Calculated properties

IrSbSe₄ (space group C2/m, No. 12); r2SCAN+rVV10 (remark: without LO-TO splitting); highest optical phonon frequency at Γ 242 cm-1
orthorhombic Gd₂TiO₅; r2SCAN (remark: without LO-TO splitting); highest optical phonon frequency at Γ 797 cm-1
BaCu₂ZrS₄ (space group I222, No. 23); r2SCAN (remark: without LO-TO splitting); highest optical phonon frequency at Γ 365 cm-1
YbCo₂ (space group Fd3̄m, No. 227); r2SCAN (remark: without LO-TO splitting); highest optical phonon frequency at Γ 260 cm-1
Sr2CaBi2 (space group P-3m1); r2SCAN+rVV10 (remark: without LO-TO splitting); highest optical phonon frequency at Γ 140 cm-1
Ba₂FeV₂O₉ (space group P2₁/m, No. 11); r2SCAN+U (remark: has imaginary modes; without LO-TO splitting); highest optical phonon frequency at Γ 928 cm-1
Ca2GeTe3 (space group Immm); r2SCAN+rVV10 (remark: has imaginary modes; without LO-TO splitting); highest optical phonon frequency at Γ 198 cm-1
Sc₆WO₁₂ (space group R3̄, No. 148); r2SCAN (remark: without LO-TO splitting); highest optical phonon frequency at Γ 840 cm-1
Al₂Se₃ (space group Imm2, No. 44); r2SCAN+rVV10 (remark: without LO-TO splitting); highest optical phonon frequency at Γ 420 cm-1
Ba₂Ag₂HfSe₅ (space group C2/m, No. 12); r2SCAN+rVV10 (remark: without LO-TO splitting); highest optical phonon frequency at Γ 203 cm-1
Ca4Ti3SnSi4O20 (space group P-1); r2SCAN (remark: without LO-TO splitting); highest optical phonon frequency at Γ 995 cm-1
SrAl₂S₄ (space group Cccm, No. 66); r2SCAN (remark: without LO-TO splitting); highest optical phonon frequency at Γ 523 cm-1
beta-SbO2 (space group C2/c); r2SCAN (remark: without LO-TO splitting); highest optical phonon frequency at Γ 801 cm-1
Lu₄Zr₃O₁₂ (space group P1̄, No. 2); r2SCAN (remark: without LO-TO splitting); highest optical phonon frequency at Γ 724 cm-1
Ca₃MoO₆ (space group C2/m, No. 12); r2SCAN (remark: has imaginary modes; without LO-TO splitting); highest optical phonon frequency at Γ 794 cm-1
Pt5Al3 (space group Pbam); r2SCAN (remark: without LO-TO splitting); highest optical phonon frequency at Γ 360 cm-1
4H-ZnSe; r2SCAN (remark: without LO-TO splitting); highest optical phonon frequency at Γ 237 cm-1 [experiment: ZnSe (zincblende, F-43m): highest zone-centre phonon = 207 cm⁻¹ (Raman scattering)]
PaCl₄ (space group I4₁/amd, No. 141); r2SCAN+rVV10 (remark: without LO-TO splitting); highest optical phonon frequency at Γ 325 cm-1
AgCu2PS4 (space group I-42m); r2SCAN (remark: without LO-TO splitting); highest optical phonon frequency at Γ 476 cm-1
K₂Fe(SO₄)₂·2H₂O (space group P1̄, No. 2); r2SCAN+U (remark: without LO-TO splitting); highest optical phonon frequency at Γ 3609 cm-1
Ca₂Ag₃TaO₆ (space group C2/m, No. 12); r2SCAN (remark: without LO-TO splitting); highest optical phonon frequency at Γ 743 cm-1
Bi₂O₃ (space group P4₂/nmc, No. 137); r2SCAN (remark: has imaginary modes; without LO-TO splitting); highest optical phonon frequency at Γ 652 cm-1
A-type Nd₂O₃; r2SCAN (remark: without LO-TO splitting); highest optical phonon frequency at Γ 464 cm-1 [experiment: highest zone-centre phonon = 437 cm⁻¹ (powder, Raman spectroscopy)]
MgCd₂S₃ (space group Imm2, No. 44); r2SCAN (remark: without LO-TO splitting); highest optical phonon frequency at Γ 338 cm-1